GGA-PBEsol run on monoclinic WTaV2C4 (C2/m, no. 12) finished: volume = 10 Å³/atom
GGA-PBE run on NaInS2 (R-3m) finished: lattice constant a = 3.850 Å, lattice constant c = 20.11 Å, density = 3.897 g/cm³, mean distance to the nearest neighbour = 2.727 Å, shortest distance from In to its first shell of neighbours = 2.665 Å, longest distance from In to its first shell of neighbours = 2.665 Å; vs experimental value: a = 3.803, c = 19.89 Å (α-NaFeO2 type, X-ray diffraction)
PET-OMat-S (machine-learned potential) run on cubic Cu2Nb (Fd-3m, no. 227) finished: volume = 14 Å³/atom
HSE06@PBE run on α-LiAlO2 (R-3m), +0.5% uniaxial strain along [0001] finished: calculated smallest direct gap = 8.371 eV
rev-vdW-DF2 run on trigonal Zr2SSe3 (P3m1, no. 156) finished: lowest optical phonon at the zone centre (negative if imaginary) = 28.25 cm⁻¹
LDA run on hexagonal MoWSe4 (P-6m2, no. 187), -0.75% strain applied along the [0001] axis finished: volume = 19 Å³/atom
rev-vdW-DF2 run on romarchite (tin(II) oxide), -1.5% (001) biaxial strain finished: volume = 18 Å³/atom; vs experimental value: unstrained SnO (P4/nmm): volume = 17.48 Å³/atom (diffraction)
GGA-PBE run on rhombohedral HfLi8O6 (R-3, no. 148) (remark: doubtful: it includes the strain energy of another functional's geometry) finished: formation energy = -2.2 eV/atom
GGA-PBE run on trigonal Bi2Mg2Ca (P-3m1, no. 164), +1% (0001) biaxial strain finished: calculated band gap = 0.4 eV
rev-vdW-DF2 run on SnSSe, nanosheet finished: calculated band gap = 0.9 eV
PBE+U run on orthorhombic CoCdRbF6 (Imma, no. 74) finished: largest spin moment on one atom = 3.240 μB
GGA-PBEsol run on Sr2RuSnO6 (P4/mmm) finished: net magnetic moment = 0.0 μB/atom
optB86b-vdW run on trigonal Ga4TeSeS2 (P3m1, no. 156) finished: calculated band gap = 0.3 eV
GGA-PBEsol run on SnGe7Pb4 (Cm) finished: formation energy = 0.2 eV/atom
r²SCAN run on tetragonal Ru2PbSrO6 (I-42m, no. 121) finished: density of states within about 0.2 eV of the Fermi level = 0.285 states/eV per atom, spin polarisation near the Fermi level = -76.25 %, largest spin moment on one atom = 1.424 μB
HSE06@PBE run on cubic calcium zirconium trioxide (Pm-3m, no. 221), lattice fixed to that of SrZrO3 finished: calculated smallest direct gap = 5.565 eV
GGA-PBE run on orthorhombic Zr3N2O3 (Cmcm, no. 63), +2.4% (001) biaxial strain finished: hole mass (harmonic mean over directions) = 1.004 m_e, mean in-plane stress, positive in tension = 7.747 GPa
LDA run on AlTaO4 (Cmmm), +1% biaxial strain in the (100) plane finished: energy relative to the unstrained cell = 3.520 meV/atom, mean in-plane stress, positive in tension = 6.182 GPa
LDA run on tetragonal GaMn2CrN (P4/mmm, no. 123), -3% (001) biaxial strain finished: net magnetic moment = 0.4 μB/atom
PBE+D3(BJ) run on monoclinic PtSSe (C2/m, no. 12), -1% strain applied along the [001] axis finished: lattice constant a = 11.59 Å, lattice constant b = 3.678 Å, lattice constant c = 6.281 Å, density = 9.021 g/cm³, mean distance to the nearest neighbour = 2.429 Å, shortest distance from S to its first shell of neighbours = 2.381 Å
GGA-PBE run on CoPb2TeO6 (Fm-3m) (remark: not the ground state) finished: calculated band gap = 0.0 eV
GGA-PBE run on cubic Ga3O4 (Fd-3m, no. 227), +1.6% strain along the [001] axis, no transverse cell relaxation finished: density of states within about 0.4 eV of the Fermi level = 0.207 states/eV per atom, energy relative to the unstrained cell = 1.841 meV/atom, uniaxial stress, positive in tension = 3.188 GPa
GGA-PBEsol run on hexagonal Al3Mg2La (P6/mmm, no. 191) finished: elastic constant C33 = 130.8 GPa, elastic constant C44 = 40.16 GPa, Poisson's ratio (Hill average) = 0.224, longitudinal speed of sound in a polycrystal = 5.728 km/s, transverse speed of sound in a polycrystal = 3.415 km/s, elastic Debye temperature = 404.7 K
GGA-PBE run on tetragonal Ge5SiN8 (I-4, no. 82), shear strain of +2.25% between the [100] and [001] directions finished: calculated smallest direct gap = 1.960 eV
GGA-PBE run on Fe5Co3 (Cmmm), -0.75% biaxial strain in the (001) plane finished: longest distance from Fe to its first shell of neighbours = 2.475 Å, strain normal to the (001) plane = 0.521 %
GGA-PBE run on HfSi2O6 (C2), -0.8% biaxial strain in the (001) plane finished: volume = 16 Å³/atom
GGA-PBE run on Ba2SnTiO6 (P4/mmm) (remark: doubtful) finished: hole mass (harmonic mean over directions) = 1.305 m_e
PBEsol+D3(BJ) run on rhombohedral GaInSe2 (R3m, no. 160) finished: hole mass (harmonic mean over directions) = 0.136 m_e
AM05 run on TaCuAl (Amm2) finished: density of states within about 0.4 eV of the Fermi level = 0.575 states/eV per atom
HSEsol run on La3YO6 (P3m1), +1% biaxial strain in the (0001) plane finished: calculated band gap = 5.3 eV
SevenNet-0 (machine-learned potential) run on orthorhombic diniobium pentoxide (Nb2O5) (Pmm2, no. 25), -0.5% (010) biaxial strain finished: energy relative to the unstrained cell = 0.910 meV/atom, mean in-plane stress, positive in tension = -2.235 GPa
GGA-PBE run on Zr2AlN (P63/mmc), +2% biaxial strain in the (0001) plane, other dimensions held finished: density of states within about 0.2 eV of the Fermi level = 0.404 states/eV per atom, energy relative to the unstrained cell = 13.09 meV/atom, mean in-plane stress, positive in tension = 6.261 GPa